crystal & symmetry & case & method & remark & result & experimental value \\
\hline
Cu3Ge & Pm-3m & - & r²SCAN & - & shear modulus μ 50 GPa; Young's modulus E 134 GPa & - \\
LaAsO$_{3}$ & No. 11 & - & r²SCAN & - & r2SCAN electronic dielectric constant 4.59 & - \\
AgSbSe & No. 62 & - & r2SCAN+rVV10 & - & enthalpy of formation -0.1 eV/atom & - \\
BiCl$_{3}$ (bismuth chloride) & No. 62 & ISPIN = 1 & r²SCAN & - & volume per atom 28 Å³ per atom & BiCl3 (Pna21): volume = 27.58 Å³/atom (diffraction) \\
Ba$_{4}$Nb$_{6}$O$_{19}$ (barium niobium oxide) & No. 197 & - & r2SCAN+rVV10 & - & theoretical energy band gap 1.7 eV & - \\
FeNi4Pt4 & I4/mmm & - & r²SCAN & - & mass density 15.22 g/cm^3; E$_{hull}$ (compound itself excluded from the hull) -1 meV per atom; cohesive energy of the solid 5.31 eV/atom; Fermi-level density of states 0.56 per eV per atom & - \\
ZnSiAsP & I212121 & - & r2SCANh & - & theoretical energy band gap 1.9 eV & - \\
WTe$_{4}$O$_{5}$F$_{20}$ & No. 2 & - & r2SCAN+rVV10 & - & mass density 4.28 g/cm^3; E$_{hull}$ (compound itself excluded from the hull) 26 meV per atom; cohesive energy of the solid 3.79 eV/atom & - \\
LuBiO$_{2}$ (lutetium bismuth oxide) & No. 166 & (01$\bar{1}$8) facet & r²SCAN & - & surface energy σ 0.8 J/m^2 & - \\
BaIrSi (barium iridium silicide) & No. 198 & - & r²SCAN & - & enthalpy of formation -0.8 eV/atom & - \\
Ca16RuSi7O32 & Cm & - & r²SCAN & - & volume per atom 14 Å³ per atom & - \\
Hf-Ta-Ga compound Hf$_{3}$TaGa$_{2}$ & No. 42 & - & r²SCAN & - & volume per atom 19 Å³ per atom & - \\
YbSi$_{2}$ (ytterbium disilicide) & No. 191 & - & r²SCAN & - & volume per atom 18 Å³ per atom & - \\
Bi$_{2}$InTe$_{4}$ (bismuth indium telluride) & No. 166 & - & r2SCAN+rVV10 & - & crystal elongation from the Wulff construction 1; ECS flatness 2.15; percentage of total facet area from the dominant form in the equilibrium morphology 45 %; weighted surface energy of the Wulff shape 0.284 J/m^2; formation energy of a 5-nanometer particle -0.197 eV/atom; Wadell sphericity of the Wulff polyhedron 0.83 & - \\
V20RuSi4C7 & Cmm2 & (021) surface & r²SCAN & - & surface energy σ 2.5 J/m^2 & - \\
Ca$_{3}$Ga$_{2}$Ge$_{3}$ (calcium gallium germanide) & No. 62 & (201) facet & r²SCAN & - & electron work function 3.0 eV & - \\
TlPd$_{2}$Te$_{3}$ (thallium palladium telluride) & No. 164 & - & r2SCAN+rVV10 & - & magnetization M 0.0 μB/atom & - \\
Cd$_{2}$In$_{2}$Se$_{5}$ (cadmium indium selenide) & No. 160 & - & r2SCAN+rVV10 & - & enthalpy of formation -0.6 eV/atom & - \\
rhombohedral Mg2MnWO6 & R3 & - & r2SCAN+U & - & first-step weight loss due to O$_{2}$ release 12.5 % & - \\
LTT La$_{2}$CoO$_{4}$ & - & - & r2SCAN+U & - & magnetization M 0.0 μB/atom & - \\
Ni$_{20}$Ga$_{3}$B$_{6}$ (nickel gallium boride) & No. 225 & - & r²SCAN & - & volume per atom 10 Å³ per atom & - \\
8H-silicon carbide & - & - & DD-RSH-CAM & - & theoretical difference between the lowest direct and fundamental band gaps (E$_{dir}$ − E$_{g}$) in DD-RSH-CAM 1.20 eV & - \\
scheelite-type BaMoO4 & I41/a & - & HSEsol & - & volume per atom 16 Å³ per atom & volume = 16.67 Å³/atom (298 K, diffraction) \\
Mg$_{8}$Cd$_{15}$BeSe$_{16}$S$_{8}$ & No. 1 & - & HSEsol & - & volume per atom 25 Å³ per atom & - \\
spinel Er$_{2}$MgSe$_{4}$ & - & (100) facet & band alignment in G0W0 (on r2SCAN's bands) & 4f levels left out & G₀W₀ ionisation potential (IP) 6.72 eV; electron affinity χ at the G_0W_0 level 3.66 eV; G₀W₀ band-edge margin for HER at pH 7 0.36 eV; depth of the G₀W₀ valence band maximum below the water oxidation level at pH 7 1.46 eV; lower of the G0W0 driving forces for HER and OER on the most stable facet at pH 7 0.36 eV & - \\
stannite-type Cu$_{2}$CdSnTe$_{4}$ & - & - & r2SCAN+rVV10 & - & mass density 6.07 g/cm^3; E$_{hull}$ (compound itself excluded from the hull) 12 meV per atom; cohesive energy of the solid 3.13 eV/atom & density = 6.127 g/cm³ (stannite, 300 K, X-ray) \\
ThPdGa5 & P4/mmm & - & r²SCAN & - & mass density 8.35 g/cm^3; E$_{hull}$ (compound itself excluded from the hull) 50 meV per atom; cohesive energy of the solid 3.96 eV/atom; Fermi-level density of states 0.38 per eV per atom & - \\
Sr-Ag-Sn compound Sr$_{3}$AgSn$_{3}$ & No. 12 & (001) facet & GGA-PBEsol & - & surface energy σ 0.6 J/m^2 & - \\
Mn-Co-Ga compound MnCo$_{5}$Ga$_{4}$ & No. 123 & - & r²SCAN & - & average energy of a set of vacancies 0.57 eV & - \\
Eu$_{3}$Ge$_{5}$ (europium germanide) & No. 189 & - & r²SCAN & - & mass density 6.96 g/cm^3; E$_{hull}$ (compound itself excluded from the hull) -7 meV per atom; cohesive energy of the solid 3.91 eV/atom; Fermi-level density of states 0.64 per eV per atom & - \\
Mg$_{2}$GaPN$_{4}$ & No. 7 & (010) facet, atoms: as cut, against: CdTe & band alignment in G0W0 (on r2SCAN's bands) & - & G₀W₀ ionisation potential (IP) 6.53 eV; electron affinity χ at the G_0W_0 level 1.05 eV; G0W0 conduction band offset relative to CdTe 3.44 eV; G0W0 valence band offset (hole barrier) from CdTe 0.24 eV; lower of the electron and hole barriers from CdTe (G0W0) 0.24 eV & - \\
1T-PtSe2 & P-3m1 & (0001) surface & BEEF-vdW, on RPBE's structures & - & E$_{ads}$(O) from BEEF-vdW 2.30 eV; ΔE_OOH* (BEEF-vdW) 4.84 eV; oxygen adsorption energy minus OOH adsorption energy calculated with the BEEF-vdW functional -2.55 eV & - \\